DFT results

tetragonal SnPbO2 (P4mm) (+1.5% strain applied along the [110] axis) was studied in rev-vdW-DF2, where its V/N equals 19 Å³ per atom. Within PET-OMat-S+D3(BJ) (machine-learned potential), WMoSe4 (P-6m2) (-0.8% biaxial strain in the (0001) plane) is found to have a V/N of 20 Å³ per atom. Within DFT (PBE), TaNbC2 (P-6m2) is found to have a V/N of 12 Å³ per atom. Within MACE-MPA-0 (machine-learned potential), Na3FeO4 (Pmn21) (+0.8% biaxial strain in the (001) plane) is found to have a V/N of 13 Å³ per atom. Ge2Mo3C3Sn2 (P3m1) was studied in DFT-LDA, where its V/N equals 17 Å³ per atom. Within DFT (PBEsol), orthorhombic Zr2ScKO6 (Amm2) is found to have a V/N of 14 Å³ per atom. delta-SnAu was studied in DFT (PBE), where its V/N equals 24 Å³ per atom. In experiments on SnAu (P63/mmc), the volume is 22.35 Å³/atom (diffraction). trigonal Ca3SiSe (P3m1) was studied in BLYP, where its V/N equals 31 Å³ per atom. Within r2SCAN meta-GGA, Cs2LiSbI6 (Fm-3m) (-1.5% biaxial strain in the (001) plane) is found to have a V/N of 43 Å³ per atom. trigonal HgPbSTe (P3m1) was studied in r2SCAN meta-GGA, where its V/N equals 35 Å³ per atom. CrNiHgZn (P4mm) (at 8 GPa) was studied in SevenNet-l3i5 (machine-learned potential), where its V/N equals 14 Å³ per atom. monoclinic MoHfO5 (Pm) (-3% strain applied along the [100] axis) was studied in DFT (PBE), where its V/N equals 14 Å³ per atom. Within MACE-MPA-0 (machine-learned potential), monoclinic ordered CdS0.125Se0.875 (Pm) is found to have a V/N of 30 Å³ per atom. Within EAM (force field), orthorhombic Mo6Ta (Fmmm) (+3% strain applied along the [010] axis) is found to have a V/N of 16 Å³ per atom. Within DFT (PBE), monoclinic aluminum orthotantalate (AlTaO4) (C2/m) ((001) plane strained biaxially by -1.5%) is found to have a V/N of 12 Å³ per atom. Experimentally, unstrained AlTaO4 (C2/m) has a volume of 11.73 Å³/atom (diffraction). cubic perovskite potassium germanium triiodide was studied in PET-OMAD-S (machine-learned potential), where its V/N equals 39 Å³ per atom.